Within DFT-PBEsol, tetragonal Li4AsH in I41/a is found to have a volumetric mass density of 1.938 g/cc, a mean nearest-neighbour distance of 1.974 Å, an a-axis length of 5.335 Å, a unit-cell parameter c of 12.48 Å and a ⟨d_NN⟩ (As site, 8-fold coordination) of 2.548 Å.
Within MACE-MPA-0 (machine-learned potential), orthorhombic Sn2ZnO3 in Immm is found to have a volume per atom of 16.5 Å^3/atom.
Within PBE+D3(BJ), trigonal ordered Sn0.75Ge0.25S0.5Se1.5 in P-3m1 (-0.8% biaxial strain in the (0001) plane) (remark: doubtful: the gap is so narrow that the bands may be crossed or inverted) is found to have a calculated lowest direct bandgap of 0.440 eV.
Within DFT (LDA), gamma-gallium monoselenide is found to have a formation energy per atom of -0.55 eV per atom. Experimentally, GaSe (phase not stated) has a formation enthalpy of -35 kcal/mol, or -0.759 eV/atom (298 K, combustion calorimetry).
A 2D sheet of lead monoselenide (PbSe) (-1% biaxial strain in its plane) was studied in GFN1-xTB (tight binding), where its lowest optical-branch frequency at the BZ center (negative for an imaginary mode) equals 43.94 cm^-1.
monoclinic MnRhSb6 in C2/m (on the lattice of MnCoSb6) was studied in DFT (LDA), where its net magnetization equals 0.25 μB/atom.
Within HSE06@PBE, tetragonal LiAgGa2S4 in I-42m (-1.2% biaxial strain in the (001) plane) is found to have a calculated energy band gap of 2.68 eV.
Within DFT (r2SCAN), triclinic NaH2As3O9 in P-1 is found to have a formation energy per atom of -1.38 eV per atom.
Within SevenNet-0 (machine-learned potential), Cd3SeTe2 in I-4m2 is found to have a volume per atom of 34.2 Å^3/atom.
Within DFT-PBEsol, orthorhombic-I HfO2 in Pbca (+1.6% biaxial strain in the (001) plane) is found to have an a-axis length of 5.217 Å, a b-axis length of 5.333 Å, a unit-cell parameter c of 9.952 Å, a volumetric mass density of 10.10 g/cc, a mean nearest-neighbour distance of 2.086 Å and a shortest bond length from O to its first coordination sphere of 2.042 Å. In experiments on HfO2 (Pbca), a = 5.06, b = 10.017, c = 5.228 Å (diffraction, on the paper's own axes). In experiments on unstrained HfO2 (tetragonal, P42/nmc), the density is 10.1 g/cm³.
Within GLLB-SC, monoclinic ordered GeS0.25Se0.5Te0.25 in Pm (+4.5% uniaxial strain along [010], other dimensions held) is found to have an average electron effective mass of 0.25 m₀.
rhombohedral LiIn in R-3m was studied in DFT (r2SCAN), where its calculated energy band gap equals 0.00 eV.
tetragonal La2TiRuO6 in P4/mmm was studied in PBE+U, where its calculated energy band gap equals 0.00 eV.
Within DFT-PBEsol, a sheet of MoSSe is found to have an E_vac − E_VBM of 5.60 eV.
Within CHGNet 0.3.0 (machine-learned potential), a 2D sheet of zirconium(IV) selenide (ZrSe2) is found to have a lowest optical-branch frequency at the BZ center (negative for an imaginary mode) of 99.74 cm^-1.
Within DFT (r2SCAN), tetragonal YbSnWO6 in P4mm is found to have an electronic density of states near the Fermi level (within about 0.2 eV) of 0.662 states/eV per atom.
Within PET-OMat-S (machine-learned potential), orthorhombic IrNi4Si10 in Immm is found to have a volume per atom of 13.8 Å^3/atom.
Within DFT-PBEsol, rhombohedral ordered KCl0.5Br0.5 in R-3m is found to have an energy per atom referenced to the C2/m atomic arrangement of -1.503 meV per atom.
tetragonal Y2CoIn8 in P4/mmm was studied in DFT-PBE, where its volume per atom equals 23.5 Å^3/atom.
hexagonal MgCo6P4 in P-6m2 (+1% uniaxial strain along [0001]) was studied in LAK, where its volume per atom equals 11.4 Å^3/atom. When unstrained MgCo6P4 (P-6m2) is measured, the volume is 11.62 Å³/atom (diffraction).
Within LDA+U, rhombohedral TiFeI6 in R3 is found to have a net magnetization of 0.50 μB/atom.
Within PBEsol0, Li2NaSb in Fm-3m (on the lattice of Li2NaBi) is found to have a calculated energy band gap of 1.93 eV.
Within PBE+U, orthorhombic Rh3FeO6 in Cmmm is found to have a volume per atom of 11.3 Å^3/atom.
Within DFT-PBEsol, monoclinic TaVO5 in P2/m is found to have a volume per atom of 11.1 Å^3/atom. Experiment gives TaVO5 (Pnma) a volume of 16.19 Å³/atom (diffraction).
wurtzite boron monophosphide (+3% uniaxial strain along [11-20]) was studied in RPBE, where its calculated lowest direct bandgap equals 2.371 eV. In experiments on BP (F-43m), the smallest direct gap is 4.25 eV (film, photo- and electroreflectance).
Within DFT-PBEsol, rhombohedral ordered YSc0.5In0.5N2 in R3m is found to have an average electron effective mass of 0.37 m₀.
Within DFT-PBEsol, rhombohedral BiScAl2O6 in R3 is found to have an a-axis length of 5.221 Å, a unit-cell parameter c of 13.18 Å, a volumetric mass density of 6.464 g/cc and a mean nearest-neighbour distance of 1.954 Å.
orthorhombic Al3As2Sb in Imm2 was studied in DFT-PBE (remark: doubtful), where its hole conductivity effective mass (directional harmonic mean) equals 0.220 m₀.
zinc-blende gallium(III) antimonide was studied in PET-MAD-S 1.6 (machine-learned potential), where its volume per atom equals 28.9 Å^3/atom.
Within DFT-PBEsol, orthorhombic ZrTeO5 in Amm2 is found to have a calculated lowest direct bandgap of 0.282 eV.
cubic Ag3CdNiSe4 in P-43m (spins alternating (111) planes) was studied in RPBE (remark: doubtful), where its energy with respect to the ferromagnetically initialized state equals -5.06 meV per Ni atom.
orthorhombic Nb2CN in Cmmm (P4/mmm order) was studied in WC, where its electronic density of states near the Fermi level (within about 0.4 eV) equals 0.418 states/eV per atom.